Computed values

GW (G0W0 from PBE) run on Mo2SeTe3 (P3m1), +2% uniaxial strain along [0001] finished: calculated band gap = 1.03 eV
DFT-PBE run on PbSi3O8 (Cmmm) finished: formation enthalpy = -1.96 eV atom⁻¹
PBE+D4 run on InAlSb2 (P-4m2) finished: average electron effective mass = 0.04 m_0
DFT-PBEsol run on TiPdSi₂ (No. 11), shear strain of +2.4% between the [001] and [010] directions finished: N(E) within ~0.2 eV of EF = 0.333 states/eV per atom, strain energy per atom = 2.180 meV per atom, shearing stress (τ) = 1.987 GPa
MACE-MPA-0+D3(BJ) (machine-learned potential) run on Sc₃In₂N₅ (No. 166), biaxial ε∥ = +0.75%, (0001) plane finished: strain energy per atom = 1.873 meV per atom, direction-averaged in-plane stress σip (positive for tension) = 3.351 GPa
DFT (LDA) run on PbHgS₂ (No. 156) finished: formation enthalpy = -0.28 eV atom⁻¹
DFT-PBEsol run on GeSiO4 (Cmmm), -1.6% uniaxial strain along [100] finished: longest Si bond length in the first coordination shell = 1.807 Å, average transverse strain = 0.221 %
DFT-PBEsol run on LuVS4 (I41/amd) finished: hole effective mass (harmonic mean over directions) = 0.999 m_0
vdW-DF2 run on CdI2-type magnesium iodide, biaxial ε∥ = -1.2%, (0001) plane (remark: without LO-TO splitting) finished: highest phonon wavenumber at q = 0 (without LO–TO splitting) = 258 cm^-1
PET-MAD-S 1.6 (machine-learned potential) run on Rb₅NaSe₃ (No. 189) (remark: without LO-TO splitting) finished: highest phonon wavenumber at q = 0 (without LO–TO splitting) = 234 cm^-1
r2SCAN+D3(BJ)-ATM run on In₅AlN₆ (No. 157) finished: average volume per atom = 14.5 Å³/atom
DFT-PBEsol run on rutile MnF2 (P42/mnm) (remark: doubtful) finished: calculated band gap = 1.91 eV [experiment: band gap 9.0 eV (rutile)]
DFT-PBEsol run on C15 HfV2 (Fd-3m), -2% biaxial strain in the (001) plane finished: average volume per atom = 15.6 Å³/atom [experiment: unstrained HfV2 (Fd-3m): volume 16.97 Å³/atom (diffraction)]
DFT-HSE06 run on HgZnS₂ (No. 160) finished: calculated minimum direct energy gap = 1.161 eV
mBJ run on HfRu2TiO8 (P4mm) finished: average electron effective mass = 0.90 m_0
DFT-PBE run on L12 Ni₃Ga (remark: doubtful: it includes the strain energy of another functional's geometry) finished: formation enthalpy = -0.27 eV atom⁻¹
PET-MAD-S 1.6 (machine-learned potential) run on TiMoN₂ (No. 187), +1.5% uniaxial deformation along [0001] finished: average volume per atom = 9.9 Å³/atom
DFT-PBE run on TaSi₂ (tantalum disilicide) (No. 139), in the unit cell of ZrSi₂ (remark: without LO-TO splitting) finished: highest phonon wavenumber at q = 0 (without LO–TO splitting) = 230 cm^-1
PET-MAD-S 1.6 (machine-learned potential) run on Pt₃IrGe₂Si₂ (No. 6), biaxial ε∥ = +1.5%, (010) plane finished: strain energy per atom = 4.498 meV per atom, direction-averaged in-plane stress σip (positive for tension) = 3.092 GPa
DFT-PBE run on MgZnO₂ (No. 115), biaxial ε∥ = -1%, (001) plane finished: out-of-plane strain normal to (001) = 1.492 %
TPSS run on Cd₃Sb₂ (No. 224) finished: calculated band gap = 0.00 eV
DFT-PBEsol run on PbSn₂O₃ (No. 11) finished: average volume per atom = 18.2 Å³/atom
DFT (LDA) run on GaAl₃As₄ (No. 160) finished: hole effective mass (harmonic mean over directions) = 0.184 m_0
DFT-r2SCAN run on SnWO₅ (No. 6), biaxial ε∥ = -1.6%, (001) plane (remark: doubtful) finished: average electron effective mass = 0.77 m_0